* trigonal Al3CuPd2 (P-3m1): MACE-MPA-0 (machine-learned potential) bulk modulus B_0 141 GPa
* HfGe (P63/mmc), started as wurtzite: r²SCAN-L D(E) averaged from about 0.2 eV below to about 0.2 eV above E_F 0.168 states/eV per atom, total energy with respect to the Fm-3m structure 336.9 meV per atom
* tetragonal TaK2SCl5 (I4mm): r²SCAN enthalpy of formation -1.84 eV per atom
* α-SnSe (Pnma), uniaxial strain ∥ [100]: +0.8%: r²SCAN+rVV10 total energy per atom referenced to zero strain 0.237 meV per atom, uniaxial normal stress (compression negative) 0.349 GPa
* chalcopyrite InLiSe2: CAM-B3LYP+SOC computed minimum vertical band gap 4.936 eV; vs lab value: InLiSe2 (orthorhombic, Pna21): band gap = 2.86 eV (direct)
* monoclinic SnCaSi2O7 (C2): r²SCAN computed VBM–CBM gap 4.34 eV
* YNb2Ni2 (I4/mmm): MACE-MPA-0 (machine-learned potential) (remark: without LO-TO splitting) ω_max(Γ) 207 cm⁻¹
* Al2GaSbAs2 (P1): TPSS energy relative to the composition-weighted average of Al2GaSb3 and Al2GaAs3 in their R3 forms 17.29 meV per atom
* FrAgCu2Se2 (C2/m), -2% biaxial strain in the (010) plane: r²SCAN cell volume per atom 31.5 Å3/atom
* InGa4As3Sb2 (R3m): GGA-PBEsol D(E) averaged from about 0.2 eV below to about 0.2 eV above E_F 0.031 states/eV per atom, Voigt–Reuss–Hill shear modulus 32.39 GPa, aggregate Young's modulus Y (VRH) 81.87 GPa, elastic stiffness constant C11 104.5 GPa, elastic stiffness constant C12 36.87 GPa, elastic stiffness constant C13 30.19 GPa
* BiSbO4 (Cmc21): GGA-PBEsol Voigt–Reuss–Hill shear modulus 62.26 GPa, aggregate Young's modulus Y (VRH) 154.5 GPa, Poisson's ratio (Hill) 0.241, longitudinal sound velocity v_l (polycrystalline) 4.718 km/s, transverse wave speed c_T in a polycrystalline solid 2.756 km/s
* tetragonal MgBaAsBr (P4/nmm), (110) plane strained biaxially by +1%: PET-OMAD-S (machine-learned potential) (remark: without LO-TO splitting) ω_max(Γ) 264 cm⁻¹
* orthorhombic AlB2PAs2 (Imm2): GW (G0W0@PBE) computed minimum vertical band gap 1.942 eV
* monoclinic AlGa2Te3 (C2/m): LDA m_h* (harmonic average over directions) 0.526 m_e
* monoclinic MoTi3Ge2 (P2/m): HSE12s+SOC D(E) averaged from about 0.4 eV below to about 0.4 eV above E_F 0.578 states/eV per atom
* tetragonal PtMgSrGe2 (I-4m2): SOGGA11 cell volume per atom 21.4 Å3/atom
* SrLaZnNbO6 (P1), on the lattice of BaLaZnNbO6: RS-DDH computed VBM–CBM gap 5.37 eV
* hexagonal MoZnN2 (P6_3/mmc), (10-10) plane strained biaxially by +0.75%: r²SCAN total energy per atom referenced to zero strain 1.827 meV per atom, direction-averaged in-plane stress σ_ip (positive for tension) 3.942 GPa
* tetragonal CaRbH2F (P4/mmm): r²SCAN+D3(BJ) enthalpy of formation -1.60 eV per atom
* monoclinic TaBiBa2O6 (C2/m), (100) plane strained biaxially by +3%: r²SCAN maximum first-shell bond length around bismuth 2.435 Å, strain along the (100) plane normal -1.784 %
* AgO2 (Immm): optB88-vdW cell volume per atom 13.3 Å3/atom
* chalcopyrite GaLiSe2: evGW0@r²SCAN computed VBM–CBM gap 3.91 eV; vs lab value: band gap = 3.3 eV (powder, diffuse reflectance)
* orthorhombic RuY2Si (Amm2): PET-OMAD-S (machine-learned potential) bulk modulus B_0 88 GPa
* TaPd2 (Immm): HISS D(E) averaged from about 0.2 eV below to about 0.2 eV above E_F 0.452 states/eV per atom, mean carrier speed at the Fermi energy 6.406 10⁵ m/s